First-principles data

- CaCAs2 in R-3m, no. 166: GLLB-SC calculated smallest direct gap 1.334 eV
- 6H-carborundum in P63mc, no. 186, uniaxial strain ε = +1.5% along [0001]: GGA-PBE calculated smallest direct gap 3.169 eV; vs lab value: unstrained SiC (3C, F-43m): smallest direct gap 6.0 eV (298 K)
- InP (indium(III) phosphide), uniaxial strain ε = -1.5% along [111]: SCAN calculated smallest direct gap 0.968 eV; vs lab value: unstrained InP (zincblende, F-43m): band gap 1.29 eV (300 K)
- rock-salt NaBr in Fm-3m, -0.5% biaxial strain in the (110) plane: GGA-PBEsol calculated smallest direct gap 4.051 eV; vs lab value: unstrained NaBr (Fm-3m): band gap 7.1 eV
- wurtzite Si0.5Ge0.5 in P63mc, no. 186, (0001) biaxial strain, ε = -2.4%: LDA+SOC (remark: doubtful: the gap is so narrow that the bands may be crossed or inverted) calculated smallest direct gap 0.724 eV
- wurtzite beryllium selenide: HSE06@PBE calculated smallest direct gap 5.045 eV; vs lab value: BeSe (zincblende, F-43m): smallest direct gap 5.5 eV (direct gap at zone centre)
- hexagonal lanthanum(III) oxide in P-3m1, no. 164, uniaxial [11-20] strain of +1%, laterally clamped: PBE+D3(BJ) calculated smallest direct gap 3.990 eV; vs lab value: La2O3 (C-form, Ia-3): optical gap 5.6 eV (film, onset of strong absorption, UV absorption edge)
- ordered Sn0.25Si0.75 in P-4m2, no. 115, (001) biaxial strain, ε = -0.75%: optB88-vdW calculated smallest direct gap 0.590 eV
- α-germanium monotelluride, uniaxial [1-100] strain of -3%, laterally clamped: PBEsol0 calculated smallest direct gap 1.511 eV
- zinc-blende AlP in F-43m: GW (G0W0@PBE) calculated smallest direct gap 4.128 eV; vs lab value: smallest direct gap 3.6 eV (298 K)
- rhombohedral barium titanium oxide, external pressure of 5 GPa: PBEsol+SOC calculated smallest direct gap 2.112 eV; vs lab value: BaTiO3 (tetragonal, P4mm) at ambient pressure: smallest direct gap 3.05 eV (single crystal, 298 K, from k^2 extrapolation, optical absorption edge)
- rutile germanium oxide in P42/mnm, no. 136, (001) biaxial strain, ε = -1.2%: SCAN calculated smallest direct gap 2.323 eV; vs lab value: unstrained GeO2 (rutile, P42/mnm): band gap 4.68 eV